Simulation summary

We ran DFT-r2SCAN on Ba2RhAuGa (P4/nmm) and found that its volume is 31.3 Å³/atom.
We ran r2SCAN+rVV10 on C4H8Cl2GeO2 (C2/c) and found that its volume is 11.0 Å³/atom. In the lab, it shows a volume of 11.36 Å³/atom (173 K, diffraction).
We ran r2SCAN+U on NiMg14CuO16 (Pmmm) and found that its volume is 9.3 Å³/atom.
We ran DFT-r2SCAN on AcNpO5 (Immm) and found that its volume is 18.1 Å³/atom.
When Al2Ba3Se6 (C2/c) is calculated with r2SCAN+rVV10, the volume is 30.0 Å³/atom.
We ran DFT-r2SCAN on La2Pd5Pt5 (Pmmm) and found that its volume is 18.5 Å³/atom.
We ran DFT-r2SCAN on GaTb4SbS9 (Aea2) and found that its volume is 22.2 Å³/atom. Experiment gives it a volume of 21.94 Å³/atom (293 K, diffraction).
When Bi2In5Mg4 (P-1) is calculated with DFT-r2SCAN, the volume is 25.9 Å³/atom.
When Ag6SrAs2 (P4/mmm) is calculated with DFT-r2SCAN, the volume is 20.0 Å³/atom.
We ran DFT-r2SCAN on TaIrSr2O6 (C2/m) and found that its volume is 12.6 Å³/atom.
When UIn2Br6 (P2_1/c) is calculated with r2SCAN+U, the volume is 37.3 Å³/atom.
When TlCsTeSe3 (Cmcm) is calculated with r2SCAN+rVV10, the volume is 37.8 Å³/atom.
When Ti(SO4)2·2H2O (P2_1/c) is calculated with r2SCAN+rVV10, the volume is 10.3 Å³/atom.
When InPbI2Cl (Cmcm) is calculated with r2SCAN+rVV10, the volume is 36.8 Å³/atom.
We ran r2SCAN+U+rVV10 on VTl3Br6 (P2_1/c) and found that its volume is 31.8 Å³/atom.
When In3CuMg (P2_1/c) is calculated with DFT-r2SCAN, the volume is 21.0 Å³/atom.
We ran DFT-r2SCAN on Sr2Pd4Zn3Ge (P-4m2) and found that its volume is 19.7 Å³/atom.
When Ba5As2O2 (Ima2) is calculated with r2SCAN+rVV10, the volume is 31.7 Å³/atom.
When YCuGe2 (P21/m) is calculated with DFT-r2SCAN, the volume is 18.5 Å³/atom.
We ran r2SCAN+U on Li2NiSnP2O8 (P2_1/m) and found that its volume is 11.9 Å³/atom.
We ran DFT-r2SCAN on LaTaCo (P4/nmm) and found that its volume is 20.9 Å³/atom.
We ran DFT-r2SCAN on CaBa2SbO6 (R-3) and found that its volume is 15.3 Å³/atom.
We ran r2SCAN+U+rVV10 on BaMnCl4 (I41/amd) and found that its volume is 32.8 Å³/atom.
We ran DFT-r2SCAN on CuErS2 (Pnma) and found that its volume is 20.2 Å³/atom. Experimentally, it has a volume of 20.58 Å³/atom (diffraction).